DFT results

Experiment gives unstrained CoSn2 (I4/mcm) a volume of 18.42 Å³/atom (diffraction). When CoSn2 [I4/mcm] (+1.2% uniaxial strain along [100]) is calculated with GGA-PBEsol, the atomic volume is 17.9 Å³/atom.
We ran MACE-MPA-0 (machine-learned potential) on TaNbPt2Pd8 [C2/m, monoclinic] and found that its atomic volume is 15.7 Å³/atom.
When In2AlBSb4 [Amm2] is calculated with r²SCAN, the atomic volume is 29.1 Å³/atom.
When ZnGaAsS [R3m, rhombohedral] is calculated with MACE-MPA-0 (machine-learned potential), the atomic volume is 22.1 Å³/atom.